Simulation summary

revPBE gives FePt2Ni [P4/mmm] (-2% uniaxial strain parallel to [001]) a density of states within about 0.2 eV of the Fermi level of 0.796 states/eV per atom, a mean Fermi velocity of 3.737 10⁵ m/s, a spin polarisation near the Fermi level of -53.93 % and a largest spin moment on one atom of 3.172 μB.

DFT-r2SCAN predicts that a 2D sheet of WSeTe (remark: without LO-TO splitting) has a highest zone-center phonon of 282 cm-1.

As measured, unstrained AgAsS2 (phase not stated) has a band gap of 2.11 eV (295 K, indirect, polarization parallel to crystal axis, indirect absorption edge). DFT-PBEsol predicts that AgAsS2 [R-3] (-2% biaxial strain in the (0001) plane) has a computed band gap of 0.96 eV.

DFT-r2SCAN predicts that Ga2NP [R3m] has a density of states within about 0.2 eV of the Fermi level of 0.061 states/eV per atom.

DFT-PBEsol gives KLiTa2O6 [R32] a hole mass (harmonic mean over directions) of 1.937 m_e.

DFT-r2SCAN gives ScAlN2 [P2/m] a hole mass (harmonic mean over directions) of 0.457 m_e.

DFT-PBEsol gives YGaAl2O6 [Cm] a density of 4.578 g/cm³, a mean distance to the nearest neighbour of 1.862 Å, a lattice constant a of 12.25 Å, a lattice constant b of 3.151 Å, a lattice constant c of 5.884 Å and a β of the conventional cell of 99.62 °.

MACE-MPA-0 (machine-learned potential) gives MgZnHfSiO6 [R3] a shear modulus (Hill average) of 69.59 GPa, a Young's modulus (Hill average) of 180.3 GPa, an elastic constant C11 of 310.4 GPa, an elastic constant C12 of 126.0 GPa, an elastic constant C13 of 66.89 GPa and an elastic constant C33 of 218.3 GPa.

optB88-vdW predicts that W4S5Se3 [Pm] (Pm order with 54% unlike pairs) has a computed smallest direct gap of 1.381 eV.

When Sn (Fd-3m) is measured, the volume is 34.19 Å³/atom (diffraction). DFT-PBE predicts that gray tin (Sn) has a volume of 36.8 Å³/atom.

DFT-PBE gives YSc4InN6 [C2] a lattice constant a of 5.652 Å, a lattice constant b of 9.782 Å, a lattice constant c of 5.663 Å, a density of 5.260 g/cm³, a mean distance to the nearest neighbour of 2.262 Å and a β of the conventional cell of 109.5 °.

DFT-r2SCAN gives CaCuMnF6 [P-31c] a magnetic moment of 0.44 μB/atom.

When unstrained SiO2 (P42/mnm) is measured, the optical gap is 8.75 eV (single crystal, 290 K, optical absorption threshold). GW (G0W0@PBE) gives stishovite (SiO2) (+4.5% uniaxial strain parallel to [110]) a computed smallest direct gap of 7.448 eV.

DFT-r2SCAN gives MgCd2S3 [P63mc] (at p = 3 GPa) a volume of 23.4 Å³/atom.

Stillinger-Weber (force field) predicts that Cd3ZnSe3Te [P3m1] has a shear modulus (Hill average) of 28.83 GPa, a Young's modulus (Hill average) of 73.41 GPa, an elastic constant C11 of 92.04 GPa, an elastic constant C12 of 35.00 GPa, an elastic constant C13 of 32.62 GPa and an elastic constant C33 of 101.6 GPa.

TPSS gives spinel MnRh2O4 a magnetic moment of 0.00 μB/atom.

optB88-vdW predicts that Zr2S3Se [P-3m1] (remark: doubtful) has a density of states within about 0.4 eV of the Fermi level of 0.246 states/eV per atom.

PBE+U gives BaNi2Cr2O8 [P1] a magnetic moment of 0.46 μB/atom.

DFT-HSE06 gives SnMgO2 [P4mm] a computed band gap of 2.24 eV.

DFT-PBE gives EuCo2Si2 [I4/mmm] (-3% (001) biaxial strain) a volume of 14.9 Å³/atom.

DFT-PBEsol predicts that Ga6AlSb7 [Imm2] (at p = 6 GPa) has a hole mass (harmonic mean over directions) of 0.102 m_e.

AM05 gives HfTi5C3N3 [Cm] (remark: doubtful: it includes the strain energy of another functional's geometry) a formation energy of -1.37 eV/atom.

In the lab, AlSb (cubic, F-43m) shows an electronic permittivity of 10.24. DFT-PBE gives wurtzite AlSb [P63mc] (remark: doubtful) a mean electronic relative permittivity of 11.80.

PBE+D3(BJ) gives WSTe [P-6m2] (30% unlike-species pairs, P3m1 ordering) a density of 9.261 g/cm³ and a mean distance to the nearest neighbour of 2.572 Å.